We ran WC on Mo2TiTa (C2/m, No. 12) (lattice parameters set to TaWMo2 values) and found that its DOS within ~0.2 eV of EF is 1.196 states/eV per atom and its mean magnitude of the group velocity on the Fermi surface is 4.344 10⁵ m/s.
We ran r2SCAN on InAl3As4 (I-42m) (on the lattice of InAl3P4) and found that its average nearest-neighbour interatomic distance is 2.390 Å and its avg. NN distance at the As site (4 neighbors) is 2.415 Å.
When Cd3ZnCa4Si4 (Imm2, No. 44) is calculated with r2SCAN, the mean atomic volume is 22.9 Å³ per atom.
When CoV (Pm-3m, No. 221) is calculated with RPA@PBEsol (remark: doubtful: it includes the strain energy of another functional's geometry), the formation energy is -0.07 eV per atom.
When Al2GaLa2Ge (P-6m2, No. 187) (-0.5% biaxial strain parallel to (0001)) is calculated with HSE06, the calculated bandgap energy is 0.00 eV.
When Co3Si (Pm-3m, No. 221) (-0.75% biaxial strain parallel to (111)) is calculated with LDA (VWN), the DOS within ~0.2 eV of EF is 1.553 states/eV per atom, the mean magnitude of the group velocity on the Fermi surface is 1.749 10⁵ m/s, the DOS spin polarization near EF is -34.26 % and the maximum spin magnetic moment on a single atom is 0.442 μB.
When Al5ScN6 (P-4m2, No. 115) (+0.8% biaxial strain parallel to (110)) is calculated with r2SCAN, the mean atomic volume is 11.1 Å³ per atom.
Experimentally, Sn0.125Ge0.875 (alloy, diamond cubic, biaxially strained, Fd-3m) has a highest zone-centre phonon of 291.1 cm⁻¹ (film, 300 K, Raman spectroscopy). We ran r2SCAN on ordered Sn0.125Ge0.875 (Pmm2, No. 25) (remark: without LO-TO splitting) and found that its highest phonon wavenumber at q = 0 (without LO–TO splitting) is 285 cm^-1.
When Cu3Ir (I4/mmm, No. 139) is calculated with SOGGA, the basal-plane ρλ is 10.31 10⁻¹⁶ Ω m² and the product of resistivity and electron mean free path along the c direction is 20.58 10⁻¹⁶ Ω m².
When VWGeSi3 (Cm, No. 8) is calculated with HSE06, the mean atomic volume is 13.3 Å³ per atom.
We ran PBEsol on AlGa2ZnBa (I-4m2, No. 119) (-2% strain applied along the [001] axis) and found that its mean atomic volume is 21.3 Å³ per atom.
When Zr2N2S (P-3m1) (-2.4% uniaxial strain along [0001]) is calculated with r2SCAN, the strain energy is 6.003 meV/atom and the σ (uniaxial, tension positive) is -5.311 GPa.
We ran OFR2 on Ru2B (Pnnm, No. 58) and found that its DOS within ~0.4 eV of EF is 0.890 states/eV per atom.
When Al2Hg (Fm-3m, No. 225) is calculated with LDA, the formation energy is 0.02 eV per atom.
When SrCrGe (P4/nmm) is calculated with PBEsol (remark: not the ground state), the K0 is 44 GPa.
We ran PET-MAD-S 1.6 (machine-learned potential) on B3N2P (I-4m2) and found that its formation energy is -0.60 eV per atom.
When ordered Sn0.5Ge0.5 (P3m1, No. 156) (at 3 gigapascals) is calculated with HSE06, the min. optical phonon freq. at Γ (imag. as negative) is 34.97 cm^-1.
We ran HSE06+BSE on Mg2RbCsCl6 (Fm-3m, No. 225) and found that its BSE refractive index at 589 nm is 1.848.
When CuLaS2 (P3m1, No. 156) (at 3 gigapascals) is calculated with r2SCAN (remark: without LO-TO splitting), the highest phonon wavenumber at q = 0 (without LO–TO splitting) is 341 cm^-1.
When HfCdN2 (I41/amd, No. 141) is calculated with r2SCAN+rVV10, the electron effective mass m* is 0.23 m_e.
We ran HSE06 on Ti4Zn3Hg (I4/mmm) and found that its mean atomic volume is 16.4 Å³ per atom.
We ran r2SCAN on NbMo2HfN4 (Pmm2, No. 25) and found that its formation energy is -0.98 eV per atom.
We ran PBEsol on AlInBeSe4 (I-4, No. 82) and found that its shear modulus (VRH average) is 25.22 GPa, its E_Hill is 63.64 GPa, its elastic stiffness constant C11 is 65.09 GPa, its elastic stiffness constant C12 is 30.65 GPa, its elastic stiffness constant C13 is 35.94 GPa and its elastic stiffness constant C33 is 66.21 GPa.
When Ga7P2Bi2Sb3 (R3m, No. 160) is calculated with PBEsol (remark: without LO-TO splitting), the highest phonon wavenumber at q = 0 (without LO–TO splitting) is 343 cm^-1.
We ran MS-PBEl on Mg2Sr (I41/amd) and found that its DOS within ~0.4 eV of EF is 0.743 states/eV per atom.
When AuTa (Cmmm, No. 65) is calculated with OFR2, the mean atomic volume is 17.1 Å³ per atom.
We ran PBEsol on PbLi2Rb2O4 (C2/m, No. 12) and found that its ε(0) is 12.1.
We ran HISS on PtMnF6 (R-3, No. 148) (uniaxial [11-20] strain of +3%, laterally clamped) and found that its maximum spin magnetic moment on a single atom is 4.463 μB.
When InNaCs2Cl6 (Fm-3m) is measured, the optical gap is 4.9 eV (powder, UV-vis absorption). When InNaCs2Cl6 (Fm-3m, No. 225) is calculated with PBEsol, the calculated bandgap energy is 3.09 eV.
Measurements on unstrained TiSi2 (Fddd) find a volume of 14.14 Å³/atom (diffraction). When C49 TiSi2 (Cmcm) (+1% biaxial strain in the (100) plane) is calculated with HSE06, the mean atomic volume is 14.2 Å³ per atom.
When WNaCs2F6 (Fm-3m, No. 225) is calculated with PBEsol (remark: without LO-TO splitting), the highest phonon wavenumber at q = 0 (without LO–TO splitting) is 519 cm^-1.
When Pb3Au6Nb2Ta (Cmmm, No. 65) (lattice parameters set to TaNb2Au6Ga3 values) is calculated with r2SCAN, the average nearest-neighbour interatomic distance is 2.806 Å and the avg. NN distance at the Pb site (12 neighbors) is 2.963 Å.